Relaxed structures from a DFT study of Rh on Si's site in Si2CN4 (Aea2)

They can include metastable forms and reference structures, such as a clean host or a free molecule. Learned potentials proposed many of the starting structures, and made any amorphous part.

A periodic cell (C12N48RhSi23, charge +2, net moment 1 μB), relaxed in HSE06 with forces of up to 0.14 eV/Å left:
84
Lattice="10.9346 0 0 5.4673 -6.963 -7.2743 5.4673 6.963 -7.2743" pbc="T T T"
C 16.423 -0.003 -14.311
N 13.499 1.173 -12.012
N 19.265 -1.187 -11.88
C 13.665 -0.014 -11.934
C 19.152 0.008 -11.889
N 19.045 1.203 -11.853
N 13.816 -1.196 -11.826
Si 7.748 -4.169 -9.712
Si 13.14 -4.19 -9.706
Si 10.452 -2.795 -9.71
Si 15.82 -2.752 -9.723
Si 11.475 2.816 -9.686
Si 16.987 2.809 -9.711
Si 14.226 4.134 -9.683
Si 8.758 4.168 -9.684
N 16.746 1.151 -9.454
N 10.754 -1.173 -9.402
C 10.947 0.009 -9.443
C 16.448 0 -9.429
N 11.137 1.191 -9.428
N 16.141 -1.163 -9.34
N 17.156 -3.648 -8.974
N 8.938 -3.205 -8.963
N 11.65 -3.77 -8.945
N 14.384 -3.249 -8.937
N 7.532 3.227 -8.936
N 12.983 3.201 -8.944
N 15.724 3.688 -8.94
N 10.266 3.795 -8.944
N 15.976 -5.897 -7.267
Si 11.477 -4.163 -7.276
Si 8.79 -2.774 -7.314
Si 14.131 -2.777 -7.303
Si 7.717 2.815 -7.275
Si 13.135 2.825 -7.271
Si 15.884 3.99 -7.272
Si 10.428 4.154 -7.263
Rh 5.891 -4.282 -7.245
C 16.187 6.822 -7.156
N 13.712 -1.183 -7.08
C 8.235 0.005 -7.07
C 13.632 0.016 -7.078
N 8.131 1.193 -7.056
N 11.087 -5.775 -7.018
N 8.34 -1.193 -7.043
N 13.546 1.205 -7.034
N 5.356 5.655 -7.01
N 10.818 5.771 -7.003
N 12.997 -3.795 -6.521
N 7.535 -3.738 -6.527
N 10.253 -3.189 -6.523
N 15.685 -3.033 -6.489
N 6.192 3.104 -6.514
N 11.632 3.169 -6.511
N 8.904 3.806 -6.52
N 14.373 3.765 -6.516
Si 7.696 -4.151 -4.815
Si 13.165 -4.144 -4.843
Si 4.96 -2.767 -4.769
Si 10.426 -2.814 -4.848
Si 6.017 2.814 -4.828
Si 11.479 2.804 -4.839
Si 8.741 4.144 -4.848
Si 14.216 4.16 -4.845
N 10.786 -1.184 -4.615
C 5.49 0.02 -4.553
C 10.935 0.005 -4.6
N 5.406 -1.179 -4.516
N 5.574 1.21 -4.535
N 11.082 1.195 -4.527
N 6.161 -3.809 -4.11
N 11.646 -3.784 -4.102
N 8.911 -3.189 -4.088
N 3.432 -3.146 -4.088
N 13.016 3.147 -4.095
N 7.538 3.16 -4.1
N 4.812 3.824 -4.112
N 10.27 3.808 -4.1
N 2.961 -1.139 -2.175
C 8.24 -0.027 -2.179
N 7.967 1.138 -2.193
N 8.524 -1.19 -2.106
C 2.675 0.013 -2.112
N 2.363 1.179 -1.981

A periodic cell (C12N48RhSi23, charge +1), relaxed in HSE06 with forces of up to 0.24 eV/Å left:
84
Lattice="10.9346 0 0 5.4673 -6.963 -7.2743 5.4673 6.963 -7.2743" pbc="T T T"
C 10.76 -0.15 -14.308
C 16.404 0.008 -14.306
N 13.774 -1.208 -11.879
N 19.302 -1.182 -11.9
C 13.657 -0.016 -11.886
C 19.149 0.01 -11.894
N 13.524 1.176 -11.847
N 18.998 1.198 -11.845
Si 13.159 -4.183 -9.701
Si 7.706 -4.145 -9.707
Si 10.449 -2.815 -9.711
Si 15.831 -2.735 -9.723
Si 11.473 2.809 -9.69
Si 16.993 2.829 -9.722
Si 14.222 4.125 -9.686
Si 8.767 4.187 -9.7
C 10.938 0.001 -9.451
C 16.406 0.041 -9.468
N 16.758 1.182 -9.453
N 10.78 -1.187 -9.427
N 16.045 -1.102 -9.428
N 11.088 1.19 -9.421
N 11.657 -3.785 -8.953
N 17.15 -3.601 -8.991
N 8.946 -3.229 -8.965
N 15.73 3.71 -8.951
N 10.273 3.807 -8.951
N 14.384 -3.23 -8.937
N 12.99 3.17 -8.95
N 7.537 3.254 -8.942
Rh 5.883 -4.327 -7.296
Si 11.478 -4.149 -7.278
Si 8.754 -2.826 -7.306
Si 14.158 -2.788 -7.295
Si 7.727 2.794 -7.29
Si 13.143 2.822 -7.273
Si 15.9 3.992 -7.28
Si 10.425 4.159 -7.27
N 8.298 -1.221 -7.088
C 8.228 -0.023 -7.115
N 8.158 1.173 -7.102
N 11.091 -5.767 -7.02
N 13.76 -1.183 -7.046
C 13.642 0.011 -7.048
N 13.517 1.199 -7
N 5.431 5.641 -7.03
N 10.775 5.784 -6.993
N 15.977 -5.908 -6.948
N 7.57 -3.832 -6.525
N 12.997 -3.79 -6.522
N 10.258 -3.172 -6.529
N 15.709 -3.056 -6.507
N 6.194 3.074 -6.529
N 11.645 3.197 -6.516
N 8.911 3.784 -6.526
N 14.385 3.765 -6.521
Si 10.415 -2.797 -4.854
Si 8.738 4.141 -4.857
Si 7.698 -4.159 -4.827
Si 13.164 -4.136 -4.846
Si 4.98 -2.785 -4.797
Si 6.028 2.798 -4.837
Si 11.477 2.828 -4.844
Si 14.23 4.154 -4.848
N 10.771 -1.164 -4.609
C 10.923 0.025 -4.613
N 11.071 1.215 -4.564
N 5.396 -1.186 -4.52
C 5.497 0.008 -4.545
N 5.594 1.2 -4.511
N 6.173 -3.806 -4.102
N 11.649 -3.753 -4.112
N 3.447 -3.152 -4.101
N 8.908 -3.177 -4.092
N 7.544 3.149 -4.1
N 13.016 3.157 -4.106
N 4.824 3.81 -4.119
N 10.267 3.827 -4.111
N 2.988 -1.112 -2.212
C 8.24 -0.029 -2.172
N 8.04 1.151 -2.188
N 8.449 -1.208 -2.099
C 2.657 0.03 -2.128
N 2.295 1.18 -1.986

A periodic cell (C12N48RhSi23, net moment 1 μB), relaxed in HSE06 with forces of up to 0.13 eV/Å left:
84
Lattice="10.9346 0 0 5.4673 -6.963 -7.2743 5.4673 6.963 -7.2743" pbc="T T T"
C 16.383 0.029 -14.315
C 10.874 -0.191 -13.986
N 13.696 -1.205 -11.92
N 19.307 -1.195 -11.937
C 13.643 -0.007 -11.871
C 19.143 -0.003 -11.917
N 18.967 1.183 -11.851
N 13.582 1.187 -11.771
Si 13.163 -4.178 -9.712
Si 7.66 -4.089 -9.711
Si 10.449 -2.813 -9.732
Si 15.832 -2.696 -9.736
Si 11.461 2.826 -9.7
Si 16.99 2.849 -9.726
Si 14.211 4.117 -9.695
Si 8.761 4.233 -9.719
N 10.787 -1.173 -9.483
N 15.912 -1.025 -9.523
C 10.913 0.02 -9.478
C 16.362 0.085 -9.502
N 11.028 1.214 -9.419
N 16.799 1.199 -9.435
N 11.659 -3.774 -8.966
N 17.157 -3.491 -9.025
N 8.953 -3.224 -8.978
N 14.386 -3.23 -8.957
N 12.983 3.153 -8.953
N 7.533 3.299 -8.954
N 15.718 3.715 -8.958
N 10.27 3.852 -8.963
Rh 5.972 -4.448 -7.358
Si 11.477 -4.126 -7.288
Si 8.751 -2.824 -7.311
Si 14.22 -2.841 -7.289
Si 7.716 2.809 -7.31
Si 13.125 2.785 -7.279
Si 15.897 4.015 -7.282
Si 10.415 4.176 -7.275
C 8.247 -0.005 -7.152
N 8.318 -1.202 -7.115
C 13.636 -0.036 -7.052
N 8.181 1.193 -7.148
N 11.052 -5.744 -7.045
N 13.829 -1.218 -7.033
N 13.428 1.145 -7.021
N 5.417 5.616 -7.025
N 10.769 5.803 -6.985
N 7.62 -3.847 -6.522
N 12.998 -3.806 -6.537
N 15.725 -3.162 -6.525
N 10.275 -3.13 -6.542
N 6.183 3.047 -6.544
N 11.628 3.201 -6.529
N 14.379 3.711 -6.537
N 8.897 3.798 -6.543
N 5.376 -5.992 -6.372
Si 13.168 -4.139 -4.857
Si 4.982 -2.834 -4.861
Si 10.418 -2.783 -4.861
Si 6.023 2.77 -4.853
Si 14.229 4.131 -4.877
Si 8.718 4.156 -4.874
Si 7.702 -4.164 -4.837
Si 11.461 2.851 -4.849
N 5.376 -1.211 -4.59
N 10.776 -1.147 -4.601
C 5.49 -0.021 -4.581
C 10.905 0.045 -4.612
N 11.026 1.239 -4.568
N 5.597 1.174 -4.508
N 6.186 -3.794 -4.097
N 11.651 -3.745 -4.121
N 3.448 -3.153 -4.106
N 8.911 -3.165 -4.102
N 7.544 3.134 -4.117
N 13.018 3.142 -4.131
N 4.821 3.793 -4.136
N 10.254 3.868 -4.134
N 2.955 -1.052 -2.244
C 8.219 -0.032 -2.171
N 8.043 1.154 -2.163
N 8.397 -1.217 -2.122
C 2.59 0.078 -2.108
N 2.196 1.221 -1.926

A periodic cell (C12N48RhSi23, charge -1), relaxed in HSE06 with forces of up to 0.12 eV/Å left:
84
Lattice="10.9346 0 0 5.4673 -6.963 -7.2743 5.4673 6.963 -7.2743" pbc="T T T"
C 16.384 0.027 -14.317
C 10.978 -0.185 -13.818
N 11.142 0.903 -13.344
N 13.663 -1.201 -11.961
N 19.316 -1.201 -11.902
C 13.657 -0.005 -11.853
C 19.143 -0.009 -11.912
N 18.949 1.176 -11.872
N 13.656 1.186 -11.692
Si 13.173 -4.164 -9.716
Si 7.608 -4.05 -9.698
Si 10.439 -2.831 -9.733
Si 15.836 -2.666 -9.745
Si 11.463 2.821 -9.699
Si 16.977 2.879 -9.721
Si 14.198 4.119 -9.708
Si 8.761 4.254 -9.725
N 15.837 -0.966 -9.611
N 10.773 -1.182 -9.5
C 10.905 0.011 -9.48
C 16.316 0.128 -9.533
N 11.025 1.205 -9.401
N 16.781 1.23 -9.413
N 11.661 -3.78 -8.971
N 17.155 -3.402 -9.041
N 8.955 -3.252 -8.974
N 14.378 -3.199 -8.972
N 7.53 3.319 -8.962
N 15.71 3.758 -8.962
N 10.269 3.858 -8.967
N 12.987 3.142 -8.947
Rh 6.011 -4.573 -7.416
Si 11.478 -4.118 -7.289
Si 8.728 -2.852 -7.304
Si 14.263 -2.871 -7.284
Si 7.702 2.816 -7.321
Si 13.137 2.772 -7.274
Si 15.894 4.092 -7.28
Si 10.417 4.169 -7.278
C 8.232 -0.01 -7.168
N 8.144 1.19 -7.166
N 11.057 -5.746 -7.055
N 8.331 -1.204 -7.133
N 5.346 5.682 -7.052
N 13.879 -1.229 -7.017
C 13.668 -0.051 -7.042
N 13.447 1.131 -7.015
N 10.768 5.8 -6.982
N 6.177 3.082 -6.552
N 7.613 -3.868 -6.516
N 12.996 -3.799 -6.542
N 15.726 -3.284 -6.528
N 10.276 -3.125 -6.548
N 11.629 3.191 -6.534
N 14.377 3.713 -6.536
N 8.899 3.785 -6.55
Si 7.699 -4.194 -4.85
Si 13.17 -4.134 -4.862
Si 4.989 -2.886 -4.901
Si 10.408 -2.785 -4.866
Si 6.023 2.76 -4.868
Si 14.228 4.121 -4.876
Si 8.712 4.163 -4.885
Si 11.455 2.859 -4.848
N 5.367 -1.235 -4.661
N 10.753 -1.14 -4.606
C 5.502 -0.048 -4.633
C 10.887 0.052 -4.614
N 11.008 1.246 -4.568
N 5.633 1.147 -4.547
N 10.25 3.889 -4.153
N 6.196 -3.798 -4.082
N 11.653 -3.732 -4.123
N 3.451 -3.151 -4.106
N 8.907 -3.17 -4.111
N 7.544 3.132 -4.126
N 13.018 3.129 -4.137
N 4.816 3.765 -4.135
N 8.313 -1.219 -2.167
N 2.951 -1.017 -2.237
C 8.201 -0.025 -2.186
N 8.084 1.17 -2.152
C 2.541 0.099 -2.078
N 2.109 1.231 -1.887

A periodic cell (C12N48RhSi23, charge -2, net moment 1 μB), relaxed in HSE06 with forces of up to 0.18 eV/Å left:
84
Lattice="10.9346 0 0 5.4673 -6.963 -7.2743 5.4673 6.963 -7.2743" pbc="T T T"
C 16.435 0.011 -14.317
C 13.644 0.092 -11.954
N 13.337 1.248 -12.044
N 19.304 -1.206 -11.887
C 19.154 -0.016 -11.873
N 13.952 -1.069 -11.825
N 18.989 1.169 -11.794
Si 7.734 -4.186 -9.704
Si 13.171 -4.14 -9.694
Si 10.443 -2.811 -9.702
Si 16.94 2.739 -9.662
Si 11.469 2.857 -9.691
Si 14.228 4.124 -9.664
Si 15.954 -2.948 -9.632
Si 8.708 4.125 -9.63
N 10.847 -1.172 -9.536
C 10.975 0.019 -9.523
N 11.105 1.212 -9.472
N 16.318 -1.284 -9.356
C 16.45 -0.098 -9.412
N 16.578 1.103 -9.424
N 17.145 -3.986 -9.095
N 8.94 -3.168 -8.956
N 11.663 -3.76 -8.926
N 14.403 -3.249 -8.915
N 7.516 3.119 -8.898
N 12.978 3.185 -8.922
N 15.726 3.711 -8.922
N 10.24 3.777 -8.9
N 15.437 -5.971 -7.373
Si 8.789 -2.742 -7.289
Si 13.141 2.797 -7.252
Si 15.892 4.134 -7.257
Si 11.489 -4.124 -7.248
Si 14.213 -2.824 -7.243
N 13.579 -1.221 -7.199
N 8.704 -1.035 -7.215
Si 7.696 2.85 -7.211
Si 10.429 4.157 -7.238
C 15.812 6.844 -7.189
Rh 5.923 -4.523 -7.104
C 13.549 -0.029 -7.117
C 8.389 0.103 -7.055
N 11.079 -5.76 -7.03
N 13.502 1.17 -7.001
N 10.859 5.779 -7.01
N 8.104 1.255 -6.851
N 5.331 5.718 -6.938
N 12.993 -3.81 -6.484
N 7.554 -3.487 -6.478
N 10.295 -3.15 -6.497
N 6.174 3.171 -6.498
N 11.629 3.168 -6.494
N 14.375 3.74 -6.521
N 8.899 3.874 -6.493
N 15.646 -2.95 -6.414
Si 7.638 -4.006 -4.901
Si 14.229 4.126 -4.859
Si 13.16 -4.161 -4.812
Si 10.431 -2.842 -4.809
Si 4.885 -2.718 -4.79
Si 11.493 2.814 -4.804
Si 6.047 2.85 -4.827
Si 8.778 4.24 -4.806
C 10.962 -0.02 -4.58
N 5.736 1.215 -4.572
N 11.113 1.168 -4.602
N 10.811 -1.211 -4.516
C 5.442 0.058 -4.464
N 5.147 -1.093 -4.299
N 11.632 -3.837 -4.062
N 6.156 -3.663 -4.06
N 13.047 3.136 -4.127
N 7.539 3.281 -4.075
N 4.804 3.781 -4.096
N 10.277 3.801 -4.083
N 3.399 -3.19 -4.013
N 8.926 -3.209 -4.05
N 7.937 1.144 -2.355
C 2.824 -0.03 -2.163
C 8.195 -0.019 -2.247
N 2.834 1.164 -2.244
N 8.426 -1.195 -2.125
N 2.825 -1.229 -2.033

A periodic cell (C12N48RhSi23, charge -3, net moment 2 μB), relaxed in HSE06 with forces of up to 0.13 eV/Å left:
84
Lattice="10.9346 0 0 5.4673 -6.963 -7.2743 5.4673 6.963 -7.2743" pbc="T T T"
C 16.377 0.06 -14.374
C 10.805 -0.179 -13.67
N 10.692 0.751 -12.931
N 19.33 -1.183 -11.884
N 13.797 -1.13 -11.929
C 19.076 -0.011 -11.907
N 18.749 1.141 -11.865
C 13.654 0.064 -11.839
N 13.531 1.244 -11.686
Si 7.672 -4.158 -9.739
Si 13.171 -4.087 -9.718
Si 15.932 -2.861 -9.701
Si 10.41 -2.789 -9.729
Si 16.936 2.82 -9.722
Si 11.496 2.873 -9.729
Si 8.732 4.12 -9.71
Si 14.236 4.178 -9.712
N 16.28 -1.188 -9.467
N 10.75 -1.137 -9.53
C 10.946 0.047 -9.524
C 16.411 -0.002 -9.494
N 16.535 1.198 -9.476
N 11.14 1.23 -9.449
N 17.089 -3.9 -9.165
N 11.654 -3.722 -8.974
N 8.921 -3.194 -8.983
N 14.369 -3.122 -8.989
N 7.523 3.142 -8.959
N 12.997 3.24 -8.952
N 15.736 3.788 -8.961
N 10.253 3.795 -8.949
Rh 5.793 -4.823 -7.262
Si 11.499 -4.076 -7.294
Si 8.73 -2.872 -7.285
Si 14.244 -2.769 -7.287
Si 7.684 2.802 -7.282
Si 13.157 2.86 -7.284
Si 10.406 4.184 -7.288
Si 15.931 4.197 -7.291
N 13.583 -1.164 -7.197
N 11.066 -5.715 -7.096
N 8.399 -1.185 -7.121
C 8.248 -0.004 -7.088
C 13.549 0.027 -7.13
N 5.455 5.761 -7.107
N 10.754 5.832 -7.063
N 8.113 1.194 -7.007
N 13.496 1.229 -7.022
N 10.324 -3.072 -6.563
N 8.887 3.816 -6.556
N 14.393 3.814 -6.564
N 7.674 -3.857 -6.517
N 13.018 -3.79 -6.547
N 15.686 -2.915 -6.516
N 6.165 3.127 -6.548
N 11.644 3.252 -6.536
Si 13.146 -4.152 -4.87
Si 7.678 -4.103 -4.899
Si 4.932 -2.787 -4.892
Si 10.418 -2.767 -4.871
Si 6.03 2.818 -4.868
Si 8.739 4.216 -4.883
Si 14.241 4.154 -4.894
Si 11.486 2.892 -4.847
N 11.072 1.251 -4.671
N 10.777 -1.126 -4.588
C 10.929 0.063 -4.649
N 5.714 1.196 -4.552
C 5.438 0.023 -4.507
N 5.163 -1.134 -4.399
N 13.046 3.171 -4.176
N 10.253 3.878 -4.154
N 6.203 -3.66 -4.088
N 11.64 -3.728 -4.114
N 3.45 -3.265 -4.078
N 8.923 -3.133 -4.1
N 7.539 3.224 -4.124
N 4.817 3.803 -4.132
C 2.781 -0.024 -2.274
N 2.72 1.167 -2.335
N 2.857 -1.224 -2.181
N 8.397 -1.146 -2.168
C 8.225 0.041 -2.206
N 8.032 1.224 -2.204

A periodic cell (C12N48RhSi23, charge -4, net moment 1 μB), relaxed in HSE06:
84
Lattice="10.9346 0 0 5.4673 -6.963 -7.2743 5.4673 6.963 -7.2743" pbc="T T T"
C 16.401 0.058 -14.335
C 10.648 0.047 -14.119
N 20.704 0.644 -13.338
C 19.718 0.233 -12.397
N 19.619 -1.028 -12.067
N 13.878 -1.151 -11.882
N 18.947 1.157 -11.878
C 13.643 0.029 -11.82
N 13.414 1.196 -11.691
Si 7.664 -4.145 -9.729
Si 13.159 -4.107 -9.696
Si 10.39 -2.8 -9.701
Si 16.956 2.767 -9.718
Si 11.475 2.872 -9.71
Si 14.244 4.138 -9.702
Si 8.723 4.158 -9.686
Si 15.964 -2.944 -9.646
N 16.343 -1.259 -9.46
N 10.758 -1.147 -9.469
C 16.469 -0.069 -9.477
C 10.921 0.04 -9.488
N 16.568 1.136 -9.434
N 11.096 1.23 -9.445
N 17.079 -4.028 -9.068
N 14.38 -3.17 -8.963
N 15.744 3.746 -8.96
N 11.645 -3.73 -8.95
N 8.9 -3.19 -8.94
N 7.531 3.148 -8.942
N 12.988 3.219 -8.944
N 10.251 3.81 -8.927
Si 11.496 -4.066 -7.264
Si 14.228 -2.744 -7.277
N 13.549 -1.145 -7.3
Si 7.691 2.81 -7.265
Si 13.179 2.87 -7.264
Si 10.418 4.186 -7.263
Si 15.939 4.247 -7.295
Si 8.677 -2.905 -7.245
C 13.538 0.041 -7.165
N 5.496 5.818 -7.182
N 11.091 -5.718 -7.069
Rh 5.425 -4.967 -7.025
N 8.345 -1.206 -7.049
C 8.208 -0.02 -7.045
N 8.086 1.183 -6.99
N 13.503 1.235 -6.996
N 10.764 5.831 -7.027
N 14.42 3.797 -6.565
N 7.592 -3.909 -6.515
N 12.995 -3.718 -6.528
N 10.281 -3.105 -6.531
N 15.682 -2.811 -6.5
N 6.19 3.201 -6.528
N 11.657 3.249 -6.523
N 8.91 3.797 -6.519
Si 13.202 -4.203 -4.862
Si 7.635 -4.127 -4.892
Si 4.911 -2.73 -4.86
Si 6.023 2.854 -4.858
Si 14.28 4.325 -4.908
Si 10.425 -2.806 -4.841
Si 11.543 2.892 -4.83
Si 8.77 4.177 -4.838
N 5.725 1.205 -4.656
N 11.22 1.212 -4.67
N 10.766 -1.147 -4.57
C 10.995 0.034 -4.636
C 5.473 0.042 -4.504
N 5.231 -1.114 -4.301
N 11.651 -3.778 -4.107
N 6.163 -3.674 -4.078
N 3.418 -3.151 -4.066
N 8.91 -3.186 -4.093
N 7.54 3.214 -4.101
N 13.055 3.31 -4.139
N 4.814 3.78 -4.089
N 10.266 3.793 -4.105
N 2.789 1.189 -2.421
C 2.809 0.004 -2.262
N 8.425 -1.172 -2.173
C 8.216 0.009 -2.213
N 7.985 1.187 -2.226
N 2.861 -1.19 -2.085

A periodic cell (C12N48RhSi23, charge -5), relaxed in HSE06:
84
Lattice="10.9346 0 0 5.4673 -6.963 -7.2743 5.4673 6.963 -7.2743" pbc="T T T"
C 16.409 0.068 -14.355
C 21.447 0.068 -14.064
N 20.643 0.583 -13.123
C 19.635 0.177 -12.302
N 19.441 -1.099 -11.986
N 13.872 -1.133 -11.872
C 13.65 0.053 -11.852
N 18.829 1.105 -11.786
N 13.435 1.224 -11.764
Si 7.666 -4.14 -9.705
Si 13.17 -4.113 -9.717
Si 10.41 -2.801 -9.73
Si 16.964 2.774 -9.711
Si 11.495 2.874 -9.723
Si 8.746 4.149 -9.708
Si 14.259 4.132 -9.693
Si 15.972 -2.936 -9.647
N 16.329 -1.242 -9.461
N 10.803 -1.149 -9.526
C 16.465 -0.055 -9.465
C 10.947 0.04 -9.533
N 11.107 1.232 -9.472
N 16.564 1.151 -9.398
N 17.082 -4.009 -9.072
N 11.661 -3.729 -8.962
N 8.928 -3.173 -8.955
N 14.379 -3.165 -8.993
N 7.545 3.165 -8.947
N 13.003 3.2 -8.941
N 10.268 3.805 -8.931
N 15.754 3.751 -8.948
Si 11.519 -4.062 -7.271
Si 8.753 -2.835 -7.262
Si 14.247 -2.81 -7.286
N 13.528 -1.201 -7.305
Si 13.176 2.828 -7.262
Si 7.704 2.855 -7.27
Si 10.438 4.193 -7.268
Si 15.921 4.253 -7.277
C 13.505 -0.016 -7.177
N 11.057 -5.704 -7.089
N 8.487 -1.12 -7.132
C 8.297 0.053 -7.078
N 5.384 5.822 -7.11
N 10.807 5.836 -7.052
Rh 16.105 -5.017 -6.983
N 8.132 1.247 -6.969
N 13.455 1.181 -7.013
N 14.419 3.735 -6.555
N 7.661 -3.758 -6.506
N 13.011 -3.764 -6.521
N 10.346 -3.06 -6.536
N 15.702 -2.785 -6.525
N 6.202 3.214 -6.54
N 11.657 3.237 -6.522
N 8.918 3.848 -6.529
Si 7.654 -4.081 -4.923
Si 4.924 -2.76 -4.89
Si 6.036 2.846 -4.879
Si 14.257 4.29 -4.902
Si 13.204 -4.258 -4.849
Si 10.446 -2.802 -4.834
Si 11.544 2.89 -4.822
Si 8.777 4.203 -4.842
N 5.739 1.193 -4.693
N 11.169 1.222 -4.667
C 10.976 0.04 -4.619
N 10.772 -1.143 -4.539
C 5.476 0.03 -4.534
N 5.222 -1.122 -4.328
N 11.664 -3.765 -4.096
N 6.195 -3.648 -4.079
N 3.441 -3.189 -4.078
N 8.938 -3.186 -4.078
N 7.553 3.216 -4.122
N 13.07 3.236 -4.137
N 4.824 3.763 -4.109
N 10.277 3.819 -4.114
N 2.798 1.192 -2.356
N 7.959 1.172 -2.275
N 8.41 -1.183 -2.166
C 2.825 0.003 -2.244
C 8.206 -0.001 -2.228
N 2.885 -1.197 -2.11

A periodic cell (C12N48RhSi23, charge +3, net moment 2 μB), relaxed in HSE06 with forces of up to 0.10 eV/Å left:
84
Lattice="10.9346 0 0 5.4673 -6.963 -7.2743 5.4673 6.963 -7.2743" pbc="T T T"
C 11.472 -0.091 -14.289
C 16.365 -0.023 -14.299
N 19.049 1.265 -11.971
N 13.839 -1.28 -11.903
C 19.166 0.071 -11.911
N 19.299 -1.12 -11.811
C 13.649 -0.104 -11.815
N 13.437 1.073 -11.684
Si 7.762 -4.145 -9.818
Si 13.159 -4.179 -9.694
Si 10.452 -2.789 -9.702
Si 15.855 -2.764 -9.706
Si 11.48 2.794 -9.659
Si 16.931 2.825 -9.716
Si 8.727 4.119 -9.668
Si 14.198 4.162 -9.731
C 16.446 0.005 -9.455
N 16.572 1.193 -9.461
N 16.318 -1.193 -9.393
C 10.939 0.004 -9.372
N 10.77 -1.183 -9.333
N 11.108 1.19 -9.346
N 11.641 -3.8 -8.957
N 17.175 -3.764 -9.041
N 8.931 -3.244 -8.988
N 14.332 -3.101 -8.956
N 10.256 3.809 -8.962
N 15.727 3.813 -8.964
N 7.508 3.172 -8.939
N 12.988 3.224 -8.946
Rh 6.365 -5.144 -7.685
Si 13.922 -2.647 -7.37
Si 11.42 -4.187 -7.292
Si 8.694 -2.914 -7.312
Si 7.681 2.705 -7.278
Si 13.174 2.935 -7.271
Si 10.391 4.131 -7.265
Si 15.918 4.09 -7.296
C 8.044 -0.157 -7.071
N 7.945 1.037 -7.087
N 5.561 5.803 -7.056
N 11.154 -5.814 -7.012
N 8.118 -1.363 -7.014
N 13.926 -1.059 -6.977
C 13.761 0.141 -7.012
N 13.627 1.318 -6.985
N 10.626 5.775 -6.992
N 15.859 -4.29 -6.946
N 7.657 -4.141 -6.564
N 14.396 3.939 -6.551
N 12.894 -3.684 -6.526
N 10.196 -3.224 -6.546
N 6.174 3.142 -6.522
N 11.655 3.221 -6.529
N 8.912 3.641 -6.52
N 15.498 -3.3 -6.418
Si 13.115 -4.087 -4.858
Si 10.365 -2.823 -4.877
Si 11.506 2.796 -4.87
Si 8.753 4.052 -4.857
Si 14.246 4.24 -4.861
Si 7.675 -4.286 -4.802
N 5.429 -1.183 -4.763
Si 6 2.827 -4.834
Si 4.984 -2.761 -4.663
N 10.673 -1.176 -4.681
C 5.484 0.022 -4.673
C 10.937 -0.008 -4.665
N 5.535 1.206 -4.561
N 11.211 1.16 -4.593
N 13.072 3.149 -4.187
N 6.149 -3.839 -4.091
N 11.617 -3.745 -4.103
N 8.868 -3.239 -4.12
N 3.413 -3.106 -4.088
N 7.531 3.101 -4.098
N 10.275 3.737 -4.078
N 4.825 3.862 -4.115
N 8.386 -1.166 -2.241
N 2.892 -1.143 -2.177
C 8.269 0.022 -2.178
C 2.602 -0.009 -2.079
N 8.177 1.216 -2.055
N 2.255 1.177 -1.911

A periodic cell (C12N48RhSi23, charge +1, net moment 2 μB), relaxed in HSE06:
84
Lattice="10.9346 0 0 5.4673 -6.963 -7.2743 5.4673 6.963 -7.2743" pbc="T T T"
C 16.438 -0.004 -14.313
N 13.422 1.182 -12.114
C 13.658 0.013 -11.961
N 19.252 -1.222 -11.87
C 19.147 -0.025 -11.875
N 13.874 -1.152 -11.787
N 19.043 1.17 -11.83
Si 7.735 -4.159 -9.675
Si 13.143 -4.181 -9.712
Si 10.454 -2.806 -9.709
Si 15.836 -2.763 -9.689
Si 11.478 2.82 -9.693
Si 16.987 2.818 -9.687
Si 14.222 4.117 -9.675
Si 8.773 4.181 -9.69
C 10.954 0.006 -9.48
N 11.088 1.197 -9.466
N 10.818 -1.184 -9.445
N 16.146 -1.153 -9.354
C 16.442 0.01 -9.41
N 16.735 1.168 -9.408
N 17.143 -3.686 -8.967
N 8.939 -3.176 -8.953
N 11.647 -3.786 -8.944
N 14.374 -3.246 -8.94
N 12.991 3.159 -8.935
N 7.538 3.262 -8.929
N 15.727 3.718 -8.931
N 10.277 3.802 -8.936
N 15.742 -5.9 -7.442
Rh 5.967 -4.405 -7.255
Si 11.472 -4.162 -7.271
Si 14.171 -2.851 -7.279
Si 8.808 -2.724 -7.299
Si 13.136 2.771 -7.261
Si 7.721 2.879 -7.263
Si 15.87 4.05 -7.26
Si 10.454 4.157 -7.254
C 15.985 6.853 -7.227
N 8.47 -1.102 -7.087
C 13.634 -0.049 -7.053
C 8.305 0.085 -7.072
N 11.024 -5.769 -7.023
N 13.746 -1.243 -7.025
N 13.513 1.142 -7.035
N 8.151 1.269 -7.013
N 5.277 5.703 -6.984
N 10.913 5.761 -7.003
N 12.993 -3.845 -6.515
N 7.557 -3.63 -6.516
N 10.281 -3.159 -6.515
N 15.69 -3.133 -6.494
N 11.631 3.138 -6.497
N 6.195 3.164 -6.516
N 14.366 3.716 -6.505
N 8.917 3.869 -6.512
Si 7.7 -4.114 -4.851
Si 13.176 -4.171 -4.834
Si 4.961 -2.789 -4.82
Si 10.444 -2.826 -4.831
Si 6.027 2.823 -4.843
Si 11.477 2.794 -4.815
Si 14.211 4.122 -4.839
Si 8.759 4.18 -4.83
N 5.358 -1.177 -4.556
N 10.798 -1.197 -4.561
C 5.492 0.015 -4.599
C 10.934 -0.007 -4.563
N 5.623 1.204 -4.588
N 11.066 1.186 -4.505
N 6.181 -3.778 -4.103
N 11.659 -3.803 -4.089
N 3.444 -3.164 -4.085
N 8.932 -3.216 -4.074
N 13.02 3.113 -4.075
N 7.538 3.198 -4.102
N 4.806 3.796 -4.104
N 10.28 3.814 -4.084
N 7.945 1.129 -2.27
N 2.991 -1.115 -2.198
C 8.194 -0.04 -2.221
N 8.443 -1.211 -2.125
C 2.699 0.032 -2.072
N 2.385 1.192 -1.885
